With PBE, we obtain for a (110) film of IrV (about 8 Å thick, with Al for the outermost Ir) a calculated band gap of 0.0 eV.
Calculations on rhombohedral LuInO3 in R-3 with PBEsol yield a calculated band gap of 2.6 eV.
When SnO2 (rutile, P42/mnm) is measured, the band gap is 3.8 eV (powder, UV-vis-NIR diffuse reflectance). Calculations on trigonal SnO2 in P3_121 with PBEsol yield a calculated band gap of 1.7 eV.
Calculations on the rhombohedral AuInTe2 (11-20) surface in R3m (6.8 Å slab) with PBEsol yield a calculated band gap of 0.2 eV.
Measurements on bulk PtSi (B31, Pnma) find a band gap of 0 eV (a metal, no gap). Calculations on the MnP-type PtSi (001) surface (12.0 Å slab) with PW91 yield a calculated band gap of 0.0 eV.
Calculations on the monoclinic LiAg3Cl4 (100) surface in C2/m (6.4 Å slab) with HSE06@PBE yield a calculated band gap of 3.4 eV.
Experimentally, bulk WP (B31, Pnma) has a band gap of 0 eV (a metal, no gap). Calculations on the MnP-type WP (100) surface in Pnma (14.2 Å slab) with PBEsol yield a calculated band gap of 0.0 eV.
With HSE06@PBE, we obtain for BiSb3Se4Te2 in Pm a calculated band gap of 0.6 eV.
Experimentally, bulk ZnSe (wurtzite, P63mc) has a band gap of 2.8 eV. Calculations on the wurtzite ZnSe (11-20) surface (7.9 Å slab) with HSE06@PBE yield a calculated band gap of 3.2 eV.
In experiments on bulk AgCd (Pm-3m), the band gap is 0 eV (metallic, no gap). With LDA, we obtain for the B2 AgCd (110) surface (11.7 Å slab) a calculated band gap of 0.0 eV.
Calculations on the rhombohedral InGaNAs (11-20) surface in R3m (5.4 Å slab) with PBEsol (remark: doubtful: the gap is so narrow that the bands may be crossed or inverted) yield a calculated band gap of 0.1 eV.
Measurements on MoSSe (P3m1) find a band gap of 1.96 eV (film, 1 layer, 13 K, scanning tunnelling spectroscopy). With PBE+D3(BJ), we obtain for a nanosheet of hexagonal MoSSe in P6_3mc (3-layer-thick film) a calculated band gap of 0.2 eV.
With PBEsol, we obtain for the (110) surface of FeCoNi2 in P4mm (3.5 Å film) a calculated band gap of 0.0 eV.
Calculations on the tetragonal ordered CsCl0.2Br0.8 (100) surface in I4/m (16.9 Å slab) with PBE yield a calculated band gap of 4.4 eV.
Calculations on the monoclinic Li3GaAl2O6 (100) surface in C2/m (13.0 Å slab) with PBE0@PBE yield a calculated band gap of 4.9 eV.
With HSE06@PBE, we obtain for LiBaGaP2 in I-4m2 a calculated band gap of 1.1 eV.
Calculations on orthorhombic RhCo2Ni2 in Immm with PBEsol yield a calculated band gap of 0.0 eV.
With WC, we obtain for the trigonal Ga2AlP3 (11-20) surface in P3m1 (5.8 Å slab) a calculated band gap of 0.5 eV.
In experiments on bulk ZnPS3 (C2/m), the optical gap is 3.4 eV. Calculations on a nanosheet of monoclinic ZnPS3 in C2/m (2-layer-thick film) with PBE+D3(BJ) yield a calculated band gap of 2.2 eV.
Calculations on a nanosheet of trigonal Pb3CSe in P3m1 (number of layers: 1) with rev-vdW-DF2 yield a calculated band gap of 0.0 eV.
Calculations on rhombohedral ordered In1.5Ga0.5O3 in R3 with PBE yield a calculated band gap of 1.1 eV.
Calculations on the tetragonal KGaF4 (100) surface in I-4m2 (14.9 Å slab) with HSE06 (remark: doubtful: the result may owe much to the strain of another method's geometry) yield a calculated band gap of 7.0 eV.
Calculations on cubic ordered YbSe0.25S0.75 in Pm-3m with HSEsol yield a calculated band gap of 0.6 eV.
In the lab, bulk AlAs (zinc blende, F-43m) shows a band gap of 2.2 eV (300 K). Calculations on the AlAs (110) surface (6.0 Å slab) with PBE+D3 yield a calculated band gap of 0.3 eV.
With PBEsol, we obtain for the orthorhombic CoCu (001) surface in Pmmn (5.0 Å slab) a calculated band gap of 0.0 eV.
With LAK, we obtain for Sc2AlN3 in Immm a calculated band gap of 1.1 eV.
In experiments on Te (P3121), the band gap is 0.33 eV. With r²SCAN, we obtain for trigonal Te in P3121 a calculated band gap of 0.3 eV.
Experiment gives bulk AlN (P63mc) a band gap of 6.0 eV (direct). Calculations on the B1 AlN (001) surface (4.0 Å slab) with GLLB-SC yield a calculated band gap of 5.7 eV.
With HSE06@PBE, we obtain for the rhombohedral BAlAsBi (11-20) surface in R3m (3.9 Å slab) a calculated band gap of 1.7 eV.
Experimentally, bulk CdTe (F-43m) has a band gap of 1.45 eV (298 K). Calculations on the CdTe (110) surface (7.0 Å slab) with HSE06@PBE yield a calculated band gap of 2.1 eV.
As measured, GaAs (phase not stated) has a band gap of 1.42 eV (approximate, undoped). Calculations on the (11-20) surface of wurtzite GaAs in P63mc (12.0 Å film) with PBE+D3 yield a calculated band gap of 1.2 eV.
When bulk SiO2 (amorphous) is measured, the band gap is 8.9 eV (approximate). Calculations on the (110) surface of SiO2 in I-4 (12.5 Å film) with PBE0@PBE yield a calculated band gap of 6.4 eV.